At the one-shot HSE06 on r²SCAN+rVV10 orbitals and geometries level, a freestanding HfO$_2$ membrane with (100) faces and 6 cation layers, derived from the monoclinic P21/c polymorph (27 Å² surface cell, 1 HF added to each of the top and bottom faces) (remark: not checked against measurements; sensitive to the arrangement of H; the k-mesh can miss a band edge) shows a mean IE of the two faces of 9.08 eV, an electron affinity averaged over both surfaces of 3.17 eV and a computed band gap (counting any surface states) of 5.92 eV.
According to r²SCAN + T-matrix and Boltzmann transport, a vacancy on Ga's site in ZnInGaO4 in R3m (ordered model, charge -3, no free-carrier scattering, 1e20 defects/cm³) (remark: this method missed its lab check on dopants that give free carriers; the defect's scattering is probably a little low; the real, disordered material conducts heat much less well; a lower structure may have been missed; this charge state may not be the stable one) has an average inverse phonon lifetime due to defects at 0.5 THz of 0.12 ns⁻¹, an average inverse phonon lifetime due to defects at 1 THz of 1.8 ns⁻¹, an average inverse phonon lifetime due to defects at 1.5 THz of 10 ns⁻¹, an average inverse phonon lifetime due to defects at 2 THz of 71 ns⁻¹, an average inverse phonon lifetime due to defects at 3 THz of 81 ns⁻¹ and an average inverse phonon lifetime due to defects at 4 THz of 98 ns⁻¹.
According to transition-state theory on ωB97M-V//r²SCAN+rVV10, the reaction O-H* + (O)2HfCl2* → (O)3HfCl* + HCl (later ligand exchange; following O-H* + HfCl4 → O-HfCl3* + HCl and then O-H* + O-HfCl3* → (O)2HfCl2* + HCl; the grafted Hf is bonded to two O and one OH of the surface) on amorphous SiO2 with 4.1 OH per nm² (1.45 nm² cell) (remark: r2SCAN+rVV10 missed its lab check on barriers; one patch of a glass that a learned potential made; the products lie above the transition state) has a log10(k/s⁻¹) at 100 °C of 1.9, a log10(k/s⁻¹) at 200 °C of 4.3, a log10(k/s⁻¹) at 300 °C of 5.9 and a log10(k/s⁻¹) at 400 °C of 7.0.
According to PBE0-D3(BJ), gaseous SnF3(OH) has a r(Sn-F) between the central atom and the ligand of 1.885 Å, a r(Sn-O) between the central atom and the ligand of 1.922 Å, an IAO charge on the central Sn of 2.15 e and a q(Sn) of the central atom from Bader analysis of 2.66 e.
According to r2SCAN meta-GGA, W in Im-3m (in shear on (110) along [001], other stresses relaxed) has a normal strain ε$_n$ across the shear plane at γ = 21% of 4.8 %, a normal strain ε$_n$ across the shear plane at γ = 24.5% of 6.2 %, a normal strain ε$_n$ across the shear plane at γ = 28% of 7.7 %, a normal strain ε$_n$ across the shear plane at γ = 31.5% of 9.1 %, a normal strain ε$_n$ across the shear plane at γ = 35% of 10.4 % and a normal strain ε$_n$ across the shear plane at γ = 38.5% of 11.7 %.
According to PBE0-D3(BJ), the gas-phase reaction GeH2(SMe2) → GeH2 + Me2S (remark: not checked against measurements) has an enthalpy of bond dissociation at 298 K of 109.0 kJ/mol and a ΔrS(298 K, 1 bar) of 139 J/(mol K).
According to r²SCAN-D4//PBE0-D3(BJ), the gas-phase reaction RuOF3 → RuF3 + O (remark: not checked against measurements) has a reaction enthalpy at 298 K of 434.9 kJ/mol.
At the rev-vdW-DF2 level, a parallel bilayer of PtS2 on H-MoTe2 in AbA AbC stacking (atomic planes listed from the bottom, A/B/C for anions, layers strained to share one in-plane unit cell) (remark: not checked against measurements; sensitive to the choice of valence shells) shows an E − E(AbA BcA) of 114.90 meV per unit cell and an interlayer distance between facing atomic planes of 3.881 Å.
At the RPBE//rev-vdW-DF2 level, RuO$_3$(a) → RuO$_2$(a) + O(a) on the Ru(0001) surface with a preadsorbed carbon density of 3.9 atoms/nm² (A = 1.02 nm²) (remark: the search may have missed a lower arrangement of the layer; the top lies below the separated reactants or products) shows a transition-state energy relative to that on the clean surface, both referenced to the gas phase of 0.59 eV.
At the r²SCAN+rVV10 level, a polar tetragonal (P4mm) PbTiO$_3$(001) slab between the (001) faces of two short-circuited platinum electrodes (16 cation planes thick, ending in TiO2 below and PbO above, fcc Pt strained to fit the film, abrupt single-domain model, polarized toward the top interface) (remark: not checked against measurements) shows an out-of-plane electric field E$_z$ inside the film (negative if antiparallel to P) of -0.2 MV/cm.
According to PBEsol on r²SCAN+rVV10 geometries, Sc in place of Al paired with O in place of N at the 180° domain wall on (10-10) in wurtzite AlN (the zigzag inversion boundary IDB*, charge +1, defect at (0.333, 0.667, 0) and (-0.333, 0.333, 0) of the non-polar parent's cell, one defect per 93 Å² of wall, wall moving held flat) (remark: not checked against measurements) has a ΔE‡ for motion of the undefected domain wall, same area of wall of 2.868 eV.
According to r²SCAN+rVV10, La,Nb-codoped polar orthorhombic ZrO$_2$ (Pca2₁) with 6.25% La and 6.25% Nb on the cation sites ((001) film, in-plane biaxial strain +2%, a single quasi-random Zr$_{28}$La$_2$Nb$_2$O$_{64}$ configuration) (remark: not checked against measurements) has an ε$_r$^S (static, mean) of 31.1, a static dielectric constant normal to the film at fixed strain of 33.8, a ⟨ε$_∞$⟩ of 5.09, a static dielectric tensor component ε$_{11}$ at fixed strain, with 1 along the long axis a of 23.3, an ε$_{22}$^S (static) of 36.0 and a static dielectric tensor component ε$_{33}$ at fixed strain, with 3 along the polar axis c of 33.8.
At the r²SCAN+rVV10 level, the reaction Hf(NMe2)4 → C8H23HfN4* + H* (by C-H scission; Hf(NMe2)4 = tetrakis(dimethylamido)hafnium) at a full inhibitor layer of benzotriazole (bound by benzotriazole → C6H4N3* + ½ H2; 4.7 per nm²) on clean (111) surface of copper (supercell area of 1.48 nm²) (remark: not checked against measurements; a surface atom is drawn up, over an unknown barrier; from a constrained structure, not a true saddle) shows an E$_{TS}$ relative to the separated reactants of 3.21 eV and an activation energy E$_a$ referenced to the adsorbed state of 3.91 eV.
According to ωB97M-V/C-PCM//B3LYP-D4, B–O bond cleavage in B(OH)F-OSi(OH)$_3$ (a borosilicate glass cluster model) by H$_3$PO$_4$ in aqueous solution (3 additional explicit water molecules, 1 M etchant, associative mechanism) (remark: this method missed its lab check) has an activation free energy at 25 °C (largest rise from the reactants or any earlier minimum) of 50.7 kJ/mol and a log10 k (Eyring, per bond, k in s⁻¹, 25 °C, 1 M etchant) of 3.9.
According to r2SCAN meta-GGA, dititanium nitride (Ti$_2$N) in P4$_2$/mnm, No. 136 has a lattice parameter along the a axis of 4.943 Å and a lattice parameter c of 3.028 Å. Measurements on it find a = 4.945, c = 3.034 Å (database).
At the ωB97X-D3(BJ) level, gaseous In(SiH3)3 (name: tris(silyl)indium) shows a zero-point vibrational energy (ZPVE) of 2.002 eV.
According to r²SCAN+rVV10, a 5-atom Ni cluster on monolayer MoS2 (lowest flat-lying form) has a smallest Ni-Ni separation within the cluster of 2.99 Å, a shortest adsorbate–S(surface) distance of 2.06 Å, an overall charge state of the cluster from Bader charge analysis of 1.71 e, a cluster-projected net spin moment, Hirshfeld scheme of 0.0 μ_B and an E$_{adh}$, frozen free-cluster reference (positive = bound) of 11.64 eV.
At the PBE0-D3(BJ)/SMD//B3LYP-D4 level, the aqueous cleavage of the Si-F bond of SiH2(SiH3)-F (a cluster model of silicon after a halogen's etch) by water (3 further explicit waters, in pure water, associative path) (remark: this method missed its lab check; no saddle was found, so a constrained structure stands in for it) shows a G(TS1) − G(separated reactants) for Si–O formation at 25 °C of 24.7 kJ/mol.
At the PBEsol ΔSCF on r²SCAN+rVV10 geometries level, an N atom (in C10H24MoN3; bonded to C and Mo; one of 2 alike) of the adsorbed product of the step Si-H* + Mo(NtBu)2(NMe2)2 → Si-Mo(NtBu)2(NMe2)* + HNMe2 on H/Si(100)-(2×1) (1 ML, one H per dimer atom) (coverage = 0.85/nm2) (remark: not checked against measurements; the product may have lower forms) shows a core-level N 1s binding-energy shift (relative to N bonded to C and Mo in gaseous Mo(NtBu)2(NMe2)2) of -0.24 eV.
At the ωB97M-V//PBE0-D3(BJ) level, the gas-phase reaction Rh(acac)(C2H4)2 + NH3 → Rh(NH2)(C2H4)2 + Hacac (acac: acetylacetonato) (remark: not checked against measurements) shows a reaction enthalpy at 298 K of 172.6 kJ/mol, a reaction free energy at 298 K and 1 bar of 154 kJ/mol, a reaction free energy at 500 K and 1 bar of 140 kJ/mol and a reaction free energy at 700 K and 1 bar of 126 kJ/mol.
At the RPBE-D3//r²SCAN+rVV10 level, SO2 adsorbed on Si0.5Ge0.5(100)-(2×1), with one H on each dimer atom (coverage 0.82 per nm², intact) (remark: not checked against measurements; one random arrangement of the alloy) shows an adsorption energy E$_{ads}$ (negative = exothermic) of -0.22 eV.
According to RPBE + Boltzmann transport with electron-phonon scattering, half-Heusler magnesium silver antimonide (remark: the same calculation in r2SCAN missed its lab check on Hall coefficients for a constant mean free path; without dispersion, so weakly bound layers or chains may lie too far apart; may not be converged; the functionals disagree on the Hall coefficient's sign) has an ordinary Hall coefficient R$_0$ in the weak-field limit at 295 K (negative for electron-like carriers) of -0.156 ×10⁻¹⁰ m³/C and a Hall mobility limited by electron-phonon scattering at T = 295 K of 0.50 cm2/V·s.
According to DFT (PBEsol), the Zr vacancy on Al/Zr-terminated CrB-type ZrAl(001) (ideal cut) (remark: the same calculation in r2SCAN missed its lab check on pure metals' adatoms; its lowest form is Al vacancy plus Al on Zr's site; uses lower magnetic states in which it wasn't relaxed; this ideal face wouldn't be stable in equilibrium) has a migration barrier parallel to [100] of 2.03 eV, a sum of formation and migration energies for diffusion along [100], stoichiometric composition at 300 °C of 2.72 eV and a migration barrier along [100] relative to the lowest metastable state on the path of 1.50 eV.
According to DFT (PBEsol), polar orthorhombic (Pca21) Hf0.5Zr0.5O2 with Sr on 6.25% of the cation sites and compensating vacancies on 3.12% of the O sites ((111) film at +2% biaxial strain, one quasi-random Hf15Zr15Sr2O62 cell, single domain, axis 1 the long one and 3 along the polarization as counted from fluorite) (remark: not checked against measurements; the polar phase is strongly distorted; the atoms moved further after the cell was relaxed, which leaves some stress) has a stress-form piezoelectric constant (e33) of -1.17 C/m², a stress-form piezoelectric constant (e31) of -1.30 C/m², a stress-form piezoelectric constant (e32) of -1.85 C/m², a stress-form piezoelectric constant (e15) of -0.18 C/m² and a stress-form piezoelectric constant (e24) of 0.51 C/m².
At the DFT-LDA level, layered hexagonal (held flat) AlN with Zn on 8.33% of the cation sites and Hf on 8.33% of the cation sites (stress-free, one quasi-random Al40Zn4Hf4N48 cell) (remark: not checked against measurements) shows a unit-cell edge length a of 3.319 Å and a lattice constant c of 4.214 Å.
At the r²SCAN-D4//rev-vdW-DF2 level, the sublimation reaction 1/3 Ru$_3$(CO)$_{12}$(s) = RuC$_4$O$_4$(g) (P21/c molecular crystal with 4 formula units in the primitive unit cell) (remark: the same calculation in rev-vdW-DF2 missed its lab check on differences between like compounds) shows a magnitude of the static lattice energy (vibrations neglected) of 167.2 kJ/mol and an enthalpy change on sublimation at 298 K of 160.9 kJ/mol.
According to DFT (PBEsol), Mn substituting for Al at the (101)[010] symmetric tilt grain boundary in θ-CuAl2 (one solute atom per 0.92 nm²) (remark: not checked against measurements; a lower structure of the clean boundary exists) has a ΔW$_{sep}$ per solute atom (Rice-Wang), solute at the most stable site of either fracture surface, negative for embrittlement of 0.07 eV.
According to r²SCAN+rVV10//rev-vdW-DF2, SiFI2 on Si-terminated tetragonal MoSi2(112) (remark: the same calculation in rev-vdW-DF2 missed its lab check) has a ΔE$_f$ [HF(g)/SiH$_4$(g)/HI(g)/H$_2$(g) reference] of -4.10 eV.
At the DFT-LDA level, Hf$_{0.5}$Zr$_{0.5}$O$_2$ (Pca2₁) doped with Ge at 3.12% of the cation sublattice (zero stress, one Zr$_{16}$Hf$_{15}$GeO$_{64}$ SQS supercell, coherent switching path through the t-phase) (remark: not checked against measurements) shows a ferroelectric switching barrier of 37.1 meV per formula unit, an energy of the polarization-reversed state with respect to the starting state, for a fixed dopant arrangement of -0.1 meV per formula unit and a ferroelectric polarization P$_s$ along c, half of the total reversal 2P_s of 53.1 μC cm⁻².
According to LAK, F_i in an m-HfO$_2$(010) stack with TiN(001) electrodes on both sides (located in the electrode at a distance of 2.3 Å from interface #1, areal concentration 9.4×10¹³ cm⁻²) (remark: one site in one model; the defect moves or rebonds away from this site; not checked against measurements) has a defect formation energy at the electrode Fermi level, referenced to F$_2$ molecules of 1.01 eV.
At the r²SCAN+rVV10 level, Sn-substituted Hf$_{0.5}$Zr$_{0.5}$O$_2$ with the tetragonal P42/nmc structure and an Sn cation fraction of 37.5% (cell and ions relaxed to zero stress, single Sn$_{12}$Hf$_{10}$Zr$_{10}$O$_{64}$ SQS cell) (remark: not checked against measurements; the tetragonal cell is distorted, and is tetragonal only on average; the cell is held, and may deform if free) shows a ⟨ε$_∞$⟩ of 4.67.
At the r²SCAN+rVV10//rev-vdW-DF2 level, MoO2Cl2 adsorbed on Mo(110) precovered with 10.7 Si per nm² (1.12 nm² cell) (remark: the same calculation in rev-vdW-DF2 missed its lab check on clean surfaces; an adsorbed state may be short-lived) shows an E$_{ads}$ (negative if bound) of -2.71 eV.